With r2SCAN, we obtain for Ca4SbBr5 in C2/m, No. 12 a volume per atom of 33.6 Å³/atom.
With LDA, we obtain for a 2D sheet of SnInBiTe4 (+3% uniaxial strain along a shortest lattice vector) an elastic strain energy of 3.401 meV/atom and a 2D uniaxial stress σ (positive in tension) of 1.559 N/m.
With r2SCANh, we obtain for Pb2LaBiO6 in C2/m a calculated band gap of 2.61 eV.
Calculations on MgAg2GeSe4 in P1, No. 1 with r2SCAN+rVV10 (remark: doubtful: it includes the strain energy of another functional's geometry) yield a formation enthalpy of -0.50 eV per atom.
With HSE06, we obtain for Zr6GaP2 in P-62m (+1.5% biaxial strain in the (0001) plane) a D(E) averaged from about 0.2 eV below to about 0.2 eV above EF of 0.220 states/eV per atom, an elastic strain energy of 6.930 meV/atom and a mean in-plane stress (negative in compression) of 3.805 GPa.
With HSE06+D3(BJ), we obtain for KrF3 in P21/c, No. 14 (at 1.5 GPa) a lowest zone-center optical phonon frequency (negative if imaginary) of 35.77 cm^-1.
With PBEsol, we obtain for Cu2Sb-type MnAlGe in P4/nmm, No. 129 (-0.5% uniaxial strain along [100]) a length of lattice vector c of 5.830 Å, a calculated density of 5.958 g/cc, a mean nearest-neighbour distance of 2.503 Å, a shortest Ge–X distance (X in the first shell) of 2.494 Å, a first-shell Ge bond distance (max.) of 2.721 Å and a mean transverse normal strain of 0.179 %. In experiments on unstrained MnAlGe (Cu2Sb type, P4/nmm), c = 5.93 Å. In experiments on unstrained MnAlGe (tetragonal, P4/nmm), the density is 5.65 g/cm³.
Calculations on Cu3As2O8 in P-1, No. 2 with HSE06 (remark: not the ground state) yield a first-shell As bond distance (max.) of 1.715 Å.
Calculations on C15 TaCo2 in Fd-3m with mBEEF yield a calculated band gap of 0.00 eV.
With r2SCAN+D3(BJ), we obtain for C8H18As2O4 in C2/m, No. 12 a mean bond length between the As site and its 2 nearest neighbours of 1.740 Å.
Calculations on Pb3CdSe4 in I4/mmm with MACE-MPA-0 (machine-learned potential) (remark: without LO-TO splitting) yield a highest phonon wavenumber at q = 0 (without LO–TO splitting) of 144 cm^-1.
With r2SCANh, we obtain for BaCaMnO4 in I4mm, No. 107 (+1% uniaxial strain along [001]) a magnetic moment of 0.00 μB/atom.
Calculations on Hg2Mg3SSe4 in R3m, No. 160 (+1.6% uniaxial strain along [0001]) with HSE06 yield a calculated band gap of 1.03 eV.
With EV93, we obtain for LiLa2AgO2Se2 in P-4m2, No. 115 an average high-frequency dielectric constant of 6.289, a directionally averaged long-wavelength refractive index of 2.508 and an optical birefringence (extraordinary minus ordinary) of -0.087.
With PBEsol, we obtain for monoclinic Y2O3 in C2/m, No. 12 (+3% biaxial strain in the (010) plane) a volume per atom of 14.0 Å³/atom. Experimentally, unstrained Y2O3 (Ia-3) has a volume of 14.89 Å³/atom (diffraction).
Calculations on Ta4ZrC4 in I4/m, No. 87 with r2SCAN yield a volume per atom of 12.7 Å³/atom.